{"compound": "VCo2Sn", "space_group": "Fm-3m", "method": "WC", "magnetic moment [μB/atom]": 0.75, "lab value": "saturation moment per atom = 0.302 μB (L2_1 Heusler)"}
{"compound": "BaFeO₃", "space_group": "P6₃/mmc", "method": "PBE+U", "magnetic moment [μB/atom]": 0.77, "lab value": "BaFeO3 (cubic perovskite, Pm-3m): saturation moment per atom = 0.7 μB (powder, in a saturating field, magnetisation)"}
{"compound": "Cs₂TlNiF₆", "space_group": "Fm3̄m", "system": "under 10 GPa", "method": "RPBE", "magnetic moment [μB/atom]": 0.12}
{"compound": "MgGdCo₄", "space_group": "F4̄3m", "method": "PBEsol", "remark": "not the ground state", "magnetic moment [μB/atom]": 1.91}
{"compound": "Sr2TiRuO6", "space_group": "P4/mmm", "method": "r2SCAN", "remark": "doubtful", "magnetic moment [μB/atom]": 0.20}
{"compound": "Mn3PtAu2Sb3", "space_group": "P3m1", "system": "on the lattice of Mn3PtNi2Sb3", "method": "PBE", "magnetic moment [μB/atom]": 1.44}
{"compound": "ZnFeGa₄O₈", "space_group": "F4̄3m", "system": "under 9 GPa", "method": "LDA", "magnetic moment [μB/atom]": 0.29}
{"compound": "2H-VSe2", "space_group": "P63/mmc", "system": "on the lattice of TaSe2", "method": "PBE+D3(BJ)", "magnetic moment [μB/atom]": 0.31}